DFT results

PET-OMAD-S (machine-learned potential) predicts that a sheet of ScBiSe2Te (remark: without LO-TO splitting) has a highest optical phonon frequency at Γ of 253 cm-1.

PET-OMAD-S (machine-learned potential) predicts that a two-dimensional crystal of molybdenum diselenide (both in-plane lattice constants changed by -3%) (remark: without LO-TO splitting) has a highest optical phonon frequency at Γ of 361 cm-1.

DFT-r2SCAN predicts that tetragonal titanium dioxide (P42/nmc, No. 137) (fixed HfO2 cell) (remark: without LO-TO splitting) has a highest optical phonon frequency at Γ of 589 cm-1. As measured, unstrained TiO2 (P42/mnm) has a highest zone-centre phonon of 828 cm⁻¹ (300 K, polarised Raman).

PET-OMat-S (machine-learned potential) predicts that a two-dimensional crystal of bismuth sulfide (remark: without LO-TO splitting) has a highest optical phonon frequency at Γ of 255 cm-1.

MACE-MPA-0 (machine-learned potential) predicts that Ga2AlNAs2 (P3m1) (remark: without LO-TO splitting) has a highest optical phonon frequency at Γ of 552 cm-1.

DFT-PBEsol predicts that B11 TiAg (P4/nmm, No. 129) (uniaxial strain ε = -0.75% along [100]) (remark: without LO-TO splitting) has a highest optical phonon frequency at Γ of 301 cm-1.

PBE+D3(BJ) predicts that CdI2-type hafnium disulfide (+1% (0001) biaxial strain) (remark: without LO-TO splitting) has a highest optical phonon frequency at Γ of 329 cm-1. As measured, unstrained HfS2 (P-3m1) has a highest zone-centre phonon of 336 cm⁻¹ (single crystal, Raman scattering).

PET-OMat-S (machine-learned potential) predicts that hexagonal NiIn2SnO6 (P-6m2, No. 187) (remark: without LO-TO splitting) has a highest optical phonon frequency at Γ of 668 cm-1.

vdW-DF-cx gives hexagonal ordered In0.5Ga0.5S (P63mc, No. 186) (remark: without LO-TO splitting) a highest optical phonon frequency at Γ of 327 cm-1.

DFT-PBE gives MnGa (P4/mmm) (on the lattice of TiGa) (remark: without LO-TO splitting) a highest optical phonon frequency at Γ of 201 cm-1.

PET-OMat-S (machine-learned potential) predicts that tetragonal InGa2P2Sb (I-4m2, No. 119) (remark: without LO-TO splitting) has a highest optical phonon frequency at Γ of 315 cm-1.

DFT-PBE predicts that tetragonal PbTiO3 (P4mm) (-0.8% uniaxial strain along [001]) (remark: without LO-TO splitting) has a highest optical phonon frequency at Γ of 747 cm-1. In the lab, unstrained PbTiO3 (tetragonal perovskite, P4mm) shows a highest zone-centre phonon of 626.8 cm⁻¹ (ceramic, 300 K, unpolarised Raman).

PET-MAD-S 1.6 (machine-learned potential) gives HfMoN2 (P-6m2) (-2% biaxial strain in the (0001) plane) (remark: without LO-TO splitting) a highest optical phonon frequency at Γ of 671 cm-1.

DFT-PBEsol gives tetragonal ordered Hf0.5Ti0.5O2 (I-4m2, No. 119) (remark: without LO-TO splitting) a highest optical phonon frequency at Γ of 690 cm-1.

SevenNet-l3i5 (machine-learned potential) gives rhombohedral La2BiAlO6 (R-3, No. 148) (remark: without LO-TO splitting) a highest optical phonon frequency at Γ of 580 cm-1.

SevenNet-l3i5 (machine-learned potential) gives rhombohedral scandium aluminate (R32, No. 155) (remark: without LO-TO splitting) a highest optical phonon frequency at Γ of 670 cm-1.

DFT (LDA) gives delta-titanium nitride (remark: without LO-TO splitting) a highest optical phonon frequency at Γ of 554 cm-1.

rVV10 gives Ge2Y2Te5 (P-3m1) (remark: without LO-TO splitting) a highest optical phonon frequency at Γ of 181 cm-1.

DFT-PBEsol gives tetragonal K2LiBiCl6 (P4/mmm, No. 123) (remark: without LO-TO splitting) a highest optical phonon frequency at Γ of 257 cm-1.

DFT-PBEsol predicts that orthorhombic AgAuTe (Cmcm, No. 63) (remark: without LO-TO splitting) has a highest optical phonon frequency at Γ of 189 cm-1.

DFT-PBE predicts that B2 nickel monosilicide (remark: without LO-TO splitting) has a highest optical phonon frequency at Γ of 215 cm-1. As measured, NiSi (Pnma) has a highest zone-centre phonon of 398 cm⁻¹ (film, Raman scattering at room temperature).

DFT-r2SCAN gives trigonal BaGaGeH (P3m1, No. 156) (+1.5% (11-20) biaxial strain) (remark: without LO-TO splitting) a highest optical phonon frequency at Γ of 1164 cm-1.

DFT-PBE predicts that tetragonal HgZnSiSe4 (I-4, No. 82) (remark: without LO-TO splitting) has a highest optical phonon frequency at Γ of 401 cm-1.

MACE-MPA-0 (machine-learned potential) predicts that tetragonal Ta5Nb2Ru7 (P4/mmm, No. 123) (remark: without LO-TO splitting) has a highest optical phonon frequency at Γ of 174 cm-1.

SevenNet-l3i5+D3(BJ) (machine-learned potential) predicts that NaLiS2 (P63/mmc) (remark: without LO-TO splitting) has a highest optical phonon frequency at Γ of 483 cm-1.

MACE-MPA-0 (machine-learned potential) predicts that SrCaHf2O6 (P4/mmm) (remark: without LO-TO splitting) has a highest optical phonon frequency at Γ of 825 cm-1.

DFT-PBE gives diamond-cubic Ge (Fd-3m) (remark: without LO-TO splitting) a highest optical phonon frequency at Γ of 272 cm-1. Experimentally, it has a highest zone-centre phonon of 300.7 cm⁻¹ (diamond, single crystal, 298 K, Raman scattering).

DFT-PBE predicts that β-silicon nitride (P63/m starting geometry) (remark: without LO-TO splitting) has a highest optical phonon frequency at Γ of 1028 cm-1. In experiments on it, the highest zone-centre phonon is 1047 cm⁻¹ (Raman).

PET-OMAD-S+D3(BJ) (machine-learned potential) gives cubic tin nitride (I-43d, No. 220) (remark: without LO-TO splitting) a highest optical phonon frequency at Γ of 703 cm-1.

DFT-PBEsol gives rhombohedral Al2NP (R3m, No. 160) (remark: without LO-TO splitting) a highest optical phonon frequency at Γ of 639 cm-1.

DFT-r2SCAN gives cubic lead zirconate (Pm-3m, No. 221) (remark: without LO-TO splitting) a highest optical phonon frequency at Γ of 546 cm-1.

PET-OMat-S (machine-learned potential) gives orthorhombic AgNiPdSn (Amm2, No. 38) (remark: without LO-TO splitting) a highest optical phonon frequency at Γ of 205 cm-1.